Task: estimate the r²SCAN result for LuCuO$_{2}$ in P6$_{3}$/mmc (biaxial ε$_{∥}$ = -1%, (10-10) plane).
Answer: computed minimum direct energy gap 2.957 eV

Q: What does HSE give for Na3AlP2 in Ibam?
A: The computed minimum direct energy gap is 2.321 eV.

Task: estimate the r²SCAN result for ordered Ga$_{0.5}$Al$_{0.5}$N in R-3m (P = 9 GPa).
Answer: computed minimum direct energy gap 3.454 eV

Q: What does r2SCAN+rVV10 give for GaBNAs in P-6m2 (at 0.5 GPa)?
A: The computed minimum direct energy gap is 0.440 eV.

Q: What does DFT-LDA give for LiAgGa$_{2}$Te$_{4}$ in I-4 (under uniaxial strain of +3.6% in the [110] direction)?
A: The computed minimum direct energy gap is 0.836 eV.

Experimentally, GaN (P63mc) has a band gap of 3.4 eV (bulk).
Task: estimate the DD-r2SCANH result for GaN in P42/mnm.
Answer: computed minimum direct energy gap 3.719 eV

Q: What does GGA-PBEsol give for ordered Cd$_{0.5}$Hg$_{0.25}$Zn$_{0.25}$Te in P3m1?
A: The computed minimum direct energy gap is 0.163 eV.

Task: estimate the HSE result for Ca$_{2}$HfS$_{4}$ in I4/mmm.
Answer: computed minimum direct energy gap 1.106 eV

Q: What does r2SCAN+rVV10 give for ordered Hf$_{0.5}$Ti$_{0.5}$Se$_{2}$ in C2/m (remark: doubtful: the gap is so narrow that the bands may be crossed or inverted)?
A: The computed minimum direct energy gap is 0.051 eV.

Q: What does B3LYP give for Cd$_{6}$S$_{2}$Te$_{3}$Se in Cm?
A: The computed minimum direct energy gap is 1.253 eV.

Q: What does r2SCAN+rVV10 give for pyrite PtN$_{2}$ (uniaxial strain ∥ [001]: +1.5%, transverse dimensions constant)?
A: The computed minimum direct energy gap is 1.685 eV.

Q: What does DFT-LDA give for ordered Hg$_{0.5}$Zn$_{0.5}$S in Pmc2$_{1}$?
A: The computed minimum direct energy gap is 0.486 eV.

Q: What does DFT-LDA give for LiIrSe2 in R-3m (-1.5% biaxial strain in the (11-20) plane)?
A: The computed minimum direct energy gap is 0.691 eV.

In experiments on Mg3CdTe4 (alloy, F-43m), the band gap is 2.8 eV (film).
Task: estimate the DD-r2SCANH result for Mg3CdTe4 in P-43m (-1.5% uniaxial strain along [111], other dimensions held).
Answer: computed minimum direct energy gap 3.181 eV

Task: estimate the HSE result for CaAl2B2O7 in R32 (at 4 GPa).
Answer: computed minimum direct energy gap 6.651 eV

Q: What does HSE give for CuHg$_{2}$GaS$_{4}$ in I-42m?
A: The computed minimum direct energy gap is 1.111 eV and the orientationally averaged effective hole mass (harmonic average) is 0.322 m_e.

Task: estimate the HSE06+D3 result for GaCl2I in P-1 (at 2 GPa).
Answer: computed minimum direct energy gap 4.326 eV

Task: estimate the TASK result for SnSi3 in Pmmn (-2.25% biaxial strain in the (010) plane).
Answer: computed minimum direct energy gap 0.532 eV

Task: estimate the HSE result for ordered Mg$_{0.5}$Zn$_{0.5}$SnO$_{3}$ in R3.
Answer: computed minimum direct energy gap 4.028 eV

Task: estimate the DD-RSH-CAM+SOC result for RbAg$_{2}$AuS$_{2}$ in C2/m (biaxial ε$_{∥}$ = -1.6%, (010) plane).
Answer: computed minimum direct energy gap 3.583 eV

Task: estimate the TASK result for MgHgO2 in R-3m (+2.4% uniaxial strain along [0001], other dimensions held).
Answer: computed minimum direct energy gap 3.014 eV

Q: What does rev-vdW-DF2 give for Na$_{2}$SrSbH in P4/mmm?
A: The computed minimum direct energy gap is 1.229 eV.

Task: estimate the HSE result for orthorhombic perovskite LaYO$_{3}$ (P = 9 GPa).
Answer: computed minimum direct energy gap 6.383 eV

Q: What does DFT-LDA give for Rb$_{2}$Ca$_{2}$SbBi in P4mm?
A: The computed minimum direct energy gap is 1.410 eV.

Q: What does DD-PBE0 give for RbScTe$_{2}$ in P6$_{3}$/mmc (biaxial ε$_{∥}$ = -0.8%, (0001) plane)?
A: The computed minimum direct energy gap is 2.205 eV.

As measured, SiO2 (P42/mnm) has an optical gap of 8.75 eV (single crystal, 290 K, optical absorption threshold).
Q: What does r2SCAN-L give for low cristobalite (SiO$_{2}$)?
A: The computed minimum direct energy gap is 5.988 eV.

Experiment gives In2S3 (β, I41/amd) a smallest direct gap of 2.03 eV (300 K, optical).
Q: What does HSE give for In$_{2}$S$_{3}$ in C2/m?
A: The computed minimum direct energy gap is 1.916 eV.

Task: estimate the HSE result for CsAlTe$_{2}$ in C2 (at the lattice parameters of CsGaTe$_{2}$).
Answer: computed minimum direct energy gap 3.104 eV

Q: What does GLLB-SC give for Al$_{3}$PSb$_{2}$ in I-4m2 (biaxial ε$_{∥}$ = -1.5%, (001) plane)?
A: The computed minimum direct energy gap is 1.667 eV.

When unstrained Cu2HgGeS4 (high-temperature orthorhombic, Pmn21) is measured, the band gap is 1.6 eV.
Task: estimate the HSE result for stannite Cu2HgGeS4 in I-42m (-1.5% uniaxial strain along [110]).
Answer: computed minimum direct energy gap 1.232 eV, strain energy E$_{s}$ 1.271 meV per atom and applied uniaxial stress (σ > 0 for tension) -1.343 GPa

Q: What does GW (G0W0@HSE06) give for Al$_{2}$TeSe$_{4}$ in I4/m?
A: The computed minimum direct energy gap is 3.145 eV.

Task: estimate the HSE result for ZnIn$_{2}$SnN$_{4}$ in I-4 (sheared by +4.5% between the [100] and [001] axes).
Answer: computed minimum direct energy gap 0.745 eV, strain energy E$_{s}$ 8.946 meV per atom and shear stress τ 4.501 GPa